Calculated properties

Q: What does r2SCAN+rVV10 give for tetragonal Sr3Sn4Sb [I4/mcm]?
A: The modulus of rigidity is 16 GPa and the modulus of elasticity is 42 GPa.

Q: What does r²SCAN give for A15 trichromium silicide?
A: The modulus of rigidity is 160 GPa and the modulus of elasticity is 353 GPa.
In experiments on it, the shear modulus is 137 GPa and the Young's modulus is 342 GPa (single crystal, Voigt-Reuss mean of ultrasonic elastic constants).